First-principles data

When Zn3V2O8 (C2/c) is calculated with r2SCAN meta-GGA, the mean static relative permittivity εs is 10.8, the average polar optical phonon (POP) energy is 53 meV and the average phonon energy ⟨ħω⟩ is 47 meV. When monoclinic Cd₂Ge₂AsP₃ (C2, No. 5) is calculated with r2SCAN meta-GGA, the mean static relative permittivity εs is 14.0, the average polar optical phonon (POP) energy is 35 meV and the average phonon energy ⟨ħω⟩ is 25 meV. We ran r2SCAN meta-GGA on tetragonal Zn₂SeS (P-4m2, No. 115) and found that its mean static relative permittivity εs is 9.1, its average polar optical phonon (POP) energy is 36 meV and its average phonon energy ⟨ħω⟩ is 23 meV. We ran r2SCAN meta-GGA on beta-Si₃N₄ and found that its mean static relative permittivity εs is 7.7, its average polar optical phonon (POP) energy is 122 meV and its average phonon energy ⟨ħω⟩ is 78 meV. In experiments on it, the static permittivity is 7.9 (ceramic, hot-pressed, at 10 GHz). When cubic CaF₂ is calculated with r2SCAN meta-GGA, the mean static relative permittivity εs is 6.9, the average polar optical phonon (POP) energy is 59 meV and the average phonon energy ⟨ħω⟩ is 33 meV. In the lab, it shows a static permittivity of 6.8 (fluorite, 298 K, colourless). When sulvanite Cu₃NbTe₄ is calculated with r2SCAN meta-GGA, the mean static relative permittivity εs is 9.8, the average polar optical phonon (POP) energy is 17 meV and the average phonon energy ⟨ħω⟩ is 17 meV. When monoclinic CdZn₂O₃ (Cc, No. 9) is calculated with r2SCAN meta-GGA, the mean static relative permittivity εs is 10.6, the average polar optical phonon (POP) energy is 63 meV and the average phonon energy ⟨ħω⟩ is 37 meV. When chalcopyrite AgAlS₂ is calculated with r2SCAN meta-GGA, the mean static relative permittivity εs is 7.6, the average polar optical phonon (POP) energy is 44 meV and the average phonon energy ⟨ħω⟩ is 28 meV. When orthorhombic SrAl₂S₄ (Cccm, No. 66) is calculated with r2SCAN meta-GGA, the mean static relative permittivity εs is 8.0, the average polar optical phonon (POP) energy is 35 meV and the average phonon energy ⟨ħω⟩ is 31 meV. We ran r2SCAN meta-GGA on cubic spinel ZnGa₂O₄ and found that its mean static relative permittivity εs is 10.2, its average polar optical phonon (POP) energy is 79 meV and its average phonon energy ⟨ħω⟩ is 47 meV. In experiments on it, the static permittivity is 11.3 (single crystal, capacitance). When tetragonal MgZnTe₂ (I-42d, No. 122) is calculated with r2SCAN meta-GGA, the mean static relative permittivity εs is 8.6, the average polar optical phonon (POP) energy is 30 meV and the average phonon energy ⟨ħω⟩ is 18 meV. When rock-salt ScN (Fm-3m, No. 225) is calculated with r2SCAN meta-GGA, the mean static relative permittivity εs is 40.2, the average polar optical phonon (POP) energy is 84 meV and the average phonon energy ⟨ħω⟩ is 49 meV. As measured, ScN (Fm-3m) has a static permittivity of 29.5 (film, spectroscopic ellipsometry). When orthorhombic Al₄CO₄ (Cmc2₁, No. 36) is calculated with r2SCAN meta-GGA, the mean static relative permittivity εs is 5.9, the average polar optical phonon (POP) energy is 96 meV and the average phonon energy ⟨ħω⟩ is 62 meV. We ran r2SCAN meta-GGA on trigonal SrCa₂O₃ (P-3m1, No. 164) and found that its mean static relative permittivity εs is 15.0, its average polar optical phonon (POP) energy is 66 meV and its average phonon energy ⟨ħω⟩ is 33 meV. We ran r2SCAN meta-GGA on stannite CuZn₂InS₄ and found that its mean static relative permittivity εs is 9.6, its average polar optical phonon (POP) energy is 38 meV and its average phonon energy ⟨ħω⟩ is 25 meV. We ran r2SCAN meta-GGA on rhombohedral MgB₉N (R-3m, No. 166) and found that its mean static relative permittivity εs is 14.7, its average polar optical phonon (POP) energy is 33 meV and its average phonon energy ⟨ħω⟩ is 86 meV. We ran r2SCAN meta-GGA on orthorhombic Mg₂PN₃ (Cmc2₁, No. 36) and found that its mean static relative permittivity εs is 9.2, its average polar optical phonon (POP) energy is 93 meV and its average phonon energy ⟨ħω⟩ is 63 meV. We ran r2SCAN meta-GGA on rhombohedral YOF and found that its mean static relative permittivity εs is 12.1, its average polar optical phonon (POP) energy is 66 meV and its average phonon energy ⟨ħω⟩ is 37 meV. We ran r2SCAN meta-GGA on Mg6TiO8 (Fm-3m) and found that its mean static relative permittivity εs is 11.8, its average polar optical phonon (POP) energy is 85 meV and its average phonon energy ⟨ħω⟩ is 49 meV. We ran r2SCAN meta-GGA on 6H-ZnS and found that its mean static relative permittivity εs is 8.5, its average polar optical phonon (POP) energy is 42 meV and its average phonon energy ⟨ħω⟩ is 27 meV. Experimentally, ZnS (phase not stated) has a static permittivity of 8.3 (300 K). We ran r2SCAN meta-GGA on cubic perovskite RbMgF₃ (Pm-3m, No. 221) and found that its mean static relative permittivity εs is 5.9, its average polar optical phonon (POP) energy is 52 meV and its average phonon energy ⟨ħω⟩ is 31 meV. When SrZnAsO (P-3m1) is calculated with r2SCAN meta-GGA, the mean static relative permittivity εs is 12.2, the average polar optical phonon (POP) energy is 45 meV and the average phonon energy ⟨ħω⟩ is 25 meV. When Mg3ZnO4 (Cm) is calculated with r2SCAN meta-GGA, the mean static relative permittivity εs is 6.3, the average polar optical phonon (POP) energy is 82 meV and the average phonon energy ⟨ħω⟩ is 48 meV. When orthorhombic LaRhO₃ is calculated with r2SCAN meta-GGA, the mean static relative permittivity εs is 21.0, the average polar optical phonon (POP) energy is 43 meV and the average phonon energy ⟨ħω⟩ is 39 meV. We ran r2SCAN meta-GGA on rhombohedral Y₃InO₆ (R-3, No. 148) and found that its mean static relative permittivity εs is 11.5, its average polar optical phonon (POP) energy is 73 meV and its average phonon energy ⟨ħω⟩ is 40 meV.